DFT results

Compound; Space group; Theory; Bulk modulus [GPa]; lab value
MgCdSi2P4; I-4; r2SCAN; 81; -
NiF2; Pbcn; r²SCAN+U; 119; NiF2 (P42/mnm): bulk modulus = 119.7 GPa (single crystal, Voigt-Reuss-Hill average of measured single-crystal constants)
rhombohedral VTi3Se6; R-3; r2SCAN; 57; -
rhombohedral CrGaIn2O6; R3; r²SCAN+U; 193; -
orthorhombic Al2ZnSr; Cmcm; r2SCAN; 48; -
tetragonal Zn2PtMg; I4/mmm; r2SCAN; 125; -
triclinic Mn3Cr2NbP6O24; P1; r²SCAN+U; 121; -
tetragonal Ni5SiAs; P4/mmm; r2SCAN; 201; -
orthorhombic Cu5CaSi2; Immm; r2SCAN; 103; -
trigonal Zn2Au3Sc; P-3m1; r2SCAN; 119; -
tetragonal Ag3SbS4; I-42m; r2SCAN; 54; -
wurtzite indium monophosphide; -; r²SCAN+rVV10; 70; InP (F-43m): bulk modulus = 72.7 GPa